Calculated properties

compound & space group & method & average volume per atom [A^3/atom] & measured \\
\hline
ZrNiSi2 & #31 & DFT (PBEsol) & 14.0 & - \\
MnCu & #166 & PET-MAD-S 1.6 (machine-learned potential) & 11.1 & - \\
Li2TaNbO6 & #146 & SevenNet-0 (machine-learned potential) & 11.0 & - \\
α-Ga2O3 & R-3c & DFT (PBEsol) & 9.7 & Ga2O3 (C2/m): volume = 10.44 Å³/atom (273 K, diffraction) \\
WSeTe & #164 & PBE+D3(BJ) & 21.9 & - \\
MnP-type PtGe & Pnma & DFT (PBEsol) & 16.1 & volume = 16.14 Å³/atom (diffraction) \\
epsilon-iron monosilicide & - & DFT (r2SCAN) & 10.7 & - \\
ReWMo2P4I4 & Pm & optB88-vdW & 23.8 & - \\
ordered In0.8Ga0.2Sb & #160 & DFT (PBEsol) & 33.4 & - \\
chalcopyrite silver gallium disulfide & #122 & PET-MAD-S 1.6+D3(BJ) (machine-learned potential) & 21.2 & volume = 21.30 Å³/atom (diffraction) \\
ordered Na0.75Li0.25Br & #215 & r²SCAN+D3(BJ) & 31.6 & - \\
ScGe2SbSe5 & #156 & rev-vdW-DF2 & 24.1 & - \\
CsCl-type VFe & - & AM05 & 11.5 & volume = 12.32 Å³/atom (diffraction) \\
Sc2AlN3 & #139 & vdW-DF-cx & 10.4 & - \\
zinc blende cadmium(II) telluride & - & DFT (LDA) & 33.1 & volume = 34.01 Å³/atom (diffraction) \\
MgZnHf4N6I2 & I4/mmm & DFT (r2SCAN) & 15.0 & - \\